Formula  Symmetry  expt.  Theory  Calculated electronic band gap [eV]
ordered Sr0.5Ca0.5O  R-3m  -  HSE06  4.93
GaMo3Te3  P63/m  -  r2SCAN+rVV10  0.00
BaF8Sc2  Amm2  -  HSE06  8.54
sodium bismuth sulfide (NaBiS2)  P4/nmm  NaBiS2 (alloy, Fm-3m): band gap = 1.4 eV (nanostructure, optical absorption)  r2SCAN+rVV10  0.97
potassium borohydride (KBH4)  P63mc  -  HSE06  7.88
CoHfSn  P-62m  -  r²SCAN  0.00
monoclinic hafnium oxide  P21/c  band gap = 5.7 eV (monoclinic)  HSE06  5.71
Cl7Cs3Mg2  I4/mmm  -  HSE06  6.06
CsHNb2O5  Pna21  -  HSE06  3.57
strontium yttrium tantalate (Sr2YTaO6)  I4/m  Sr2YTaO6 (P21/c): band gap = 4.7 eV (powder, diffuse reflectance)  HSE06  5.47
Ca2CsF6Rb  Fm-3m  -  r2SCAN+rVV10  7.70
KNaS4Sb2  P2/c  -  r2SCAN+rVV10  1.46